Computed values

TaNbN₂ in P4/mmm by PET-MAD-S 1.6 (machine-learned potential) -> lowest optical phonon frequency at Γ (imaginary shown as negative) -313.7 cm⁻¹
Ni in Im-3m by SCAN -> mean atomic volume 10.4 Å³/atom [measured: Ni (Fm-3m): volume = 10.94 Å³/atom (293 K, diffraction)]
BiSbS3 in R3m by GW (G0W0 from PBE) -> calculated VBM–CBM gap 0.62 eV
Tb₃Al in Pm-3m, [111] axis strained uniaxially by +2% by DFT-PBE -> total magnetic moment per atom 4.47 μ_B/atom
YSc2InN4 in I4/mmm by DFT-PBEsol -> electron band mass 0.30 m_0
NbTiSi2 in P-6m2 by DFT-PBE (remark: without LO-TO splitting) -> highest phonon wavenumber at q = 0 (without LO–TO splitting) 410 cm⁻¹
cubic CsPbF₃ by DFT-PBEsol -> polycrystalline Poisson's ratio ν (Hill average) 0.330, aggregate compressional wave velocity VP 3.406 km/s, vt (polycrystal) 1.715 km/s, elastic Debye temperature θD 203.2 K
triclinic Mn₄Al₁₁, under biaxial strain of +1.2% in the (100) plane by DFT-PBE -> largest on-site spin moment 0.842 μ_B, strain-induced change in total energy 3.331 meV atom⁻¹, avg. in-plane stress (+ = tension) 3.132 GPa
TaVSi₄ in P2, under biaxial strain of +2% in the (001) plane by DFT-r2SCAN -> density of states N(E) averaged over approximately EF ± 0.4 eV 0.376 states/eV per atom
LaYV2O6 in Pmn21, +4.5% shear strain between [001] and [100] by DFT-PBEsol -> mean nearest-neighbour (NN) spacing 2.048 Å, shortest center-to-vertex distance in the V coordination polyhedron 1.971 Å, distance from V to its farthest first-shell neighbor 2.019 Å
Ti₅CN₄ in I4/m, under biaxial strain of +0.8% in the (001) plane by CHGNet 0.3.0 (machine-learned potential) -> mean atomic volume 9.8 Å³/atom
MgNiTi₂O₆ in R3, under biaxial strain of +1% in the (0001) plane by DFT-PBEsol -> total magnetic moment per atom 0.20 μ_B/atom